Relaxed structures from a DFT study of Ni on B's site in BAs (F-43m)

They can include metastable forms and reference structures, such as a clean host or a free molecule. Learned potentials proposed many of the starting structures, and made any amorphous part.

A periodic cell (As27B26Ni, charge -1), relaxed in DD-RSH-CAM with forces of up to 0.27 eV/Å left:
54
Lattice="-7.1767 0 7.1767 0 7.1767 7.1767 -7.1767 7.1767 0" pbc="T T T"
B -4.781 2.389 2.394
B -7.169 4.771 2.43
B -9.566 7.178 2.423
B -4.789 7.177 2.42
B -7.183 9.582 2.428
As -3.587 3.59 3.594
As -5.974 5.975 3.612
As -8.378 8.38 3.612
B -4.775 4.782 4.813
B -7.176 7.178 4.806
B -9.576 9.574 4.813
As -5.994 3.579 5.979
As -8.378 5.978 5.985
As -3.568 5.997 5.982
As -10.782 8.359 5.981
As -5.973 8.378 5.985
As -8.357 10.777 5.979
B -4.824 2.359 7.181
B -7.178 4.783 7.187
B -9.577 7.175 7.187
B -4.774 7.181 7.188
B -7.174 9.573 7.187
B -9.528 11.996 7.182
As -8.377 3.581 8.369
As -10.784 5.979 8.367
As -5.977 5.982 8.37
As -8.375 8.374 8.371
As -3.567 8.376 8.367
As -10.765 10.766 8.362
As -5.975 10.775 8.369
As -13.178 8.378 8.485
As -8.353 13.152 8.492
B -9.57 4.79 9.571
B -7.176 7.178 9.572
B -9.572 9.572 9.569
B -11.957 11.96 9.569
As -8.37 5.985 10.766
As -10.771 8.371 10.752
As -5.981 8.371 10.766
As -13.159 10.761 10.752
As -8.37 10.77 10.754
As -10.758 13.162 10.754
B -9.592 7.206 11.93
B -7.199 9.603 11.924
B -14.329 11.93 11.924
B -11.936 14.327 11.93
B -11.958 9.573 11.963
B -9.571 11.959 11.963
As -8.469 8.496 13.059
As -13.058 13.038 13.059
As -10.765 10.766 13.161
Ni -7.181 7.174 14.272
B -9.587 9.597 14.33
B -11.941 11.935 14.33

A periodic cell (As27B26Ni, charge -1, net moment 2 μB), relaxed in DD-RSH-CAM:
54
Lattice="-7.1767 0 7.1767 0 7.1767 7.1767 -7.1767 7.1767 0" pbc="T T T"
B -2.432 2.436 0.006
B -4.744 4.743 0.006
B -4.789 2.387 2.405
B -7.189 4.78 2.409
B -2.386 4.792 2.405
B -9.573 7.164 2.41
As -3.588 3.589 3.593
As -5.983 5.984 3.583
As -8.369 8.371 3.583
B -9.566 4.787 4.793
B -4.787 4.789 4.798
B -7.176 7.178 4.791
B -9.565 9.566 4.798
B -4.786 9.569 4.793
As -5.987 3.586 5.984
As -8.371 5.983 5.982
As -3.583 5.989 5.984
As -10.769 8.367 5.984
As -5.982 8.372 5.982
As -8.365 10.77 5.984
B -7.178 4.787 7.188
B -9.568 7.176 7.188
B -4.785 7.18 7.188
B -11.949 9.582 7.199
B -7.174 9.569 7.188
B -9.579 11.95 7.199
As -8.37 3.585 8.376
As -10.77 5.983 8.376
As -5.982 5.984 8.377
As -13.108 8.424 8.435
As -8.37 8.371 8.377
As -3.582 8.372 8.376
As -10.764 10.766 8.362
As -5.982 10.77 8.376
As -8.421 13.108 8.435
B -11.955 7.191 9.587
B -7.176 7.178 9.585
B -14.339 9.576 9.586
B -9.568 9.57 9.576
B -11.961 11.962 9.576
As -8.367 5.986 10.783
As -10.775 8.364 10.755
As -5.985 8.369 10.783
As -13.167 10.756 10.755
As -8.362 10.777 10.755
As -10.754 13.168 10.755
B -9.601 7.207 11.945
B -7.205 9.603 11.946
B -14.324 11.929 11.947
B -11.928 14.325 11.945
As -8.525 8.53 13.058
As -13.005 13.003 13.059
As -10.764 10.766 13.167
Ni -7.177 7.178 14.209

A periodic cell (As27B26Ni, charge +1), relaxed in DD-RSH-CAM with forces of up to 0.13 eV/Å left:
54
Lattice="-7.1767 0 7.1767 0 7.1767 7.1767 -7.1767 7.1767 0" pbc="T T T"
B -2.449 2.451 0.037
B -4.727 4.728 0.037
B -2.394 0.02 2.392
B -4.794 2.384 2.424
B -0.014 2.397 2.391
B -7.162 4.782 2.392
B -2.382 4.794 2.425
B -4.781 7.159 2.391
As -3.588 3.589 3.599
As -5.981 5.983 3.59
As -8.371 8.373 3.59
B -7.192 2.429 4.777
B -9.566 4.788 4.788
B -4.787 4.788 4.791
B -11.932 7.171 4.779
B -7.176 7.178 4.785
B -2.419 7.184 4.779
B -9.565 9.567 4.791
B -4.787 9.568 4.788
B -7.16 11.926 4.777
As -5.99 3.602 5.981
As -8.37 5.985 5.98
As -3.598 5.991 5.982
As -10.754 8.365 5.982
As -5.982 8.37 5.98
As -8.362 10.754 5.981
B -4.775 2.403 7.151
B -7.18 4.793 7.187
B -2.4 4.776 7.151
B -9.562 7.174 7.188
B -4.79 7.181 7.188
B -7.172 9.562 7.187
As -8.377 3.608 8.382
As -10.746 5.974 8.382
As -5.985 5.987 8.378
As -8.367 8.369 8.378
As -3.606 8.381 8.382
As -5.975 10.748 8.382
As -10.764 10.766 8.377
As -13.081 8.45 8.454
As -8.448 13.082 8.454
B -4.785 4.786 9.569
B -7.176 7.178 9.586
B -9.567 9.569 9.569
As -8.357 5.991 10.79
As -10.773 8.377 10.757
As -5.995 8.364 10.791
As -13.157 10.751 10.752
As -8.372 10.781 10.752
As -10.755 13.156 10.757
As -8.568 8.58 13.079
As -12.961 12.952 13.079
As -10.764 10.766 13.164
Ni -7.176 7.178 14.144
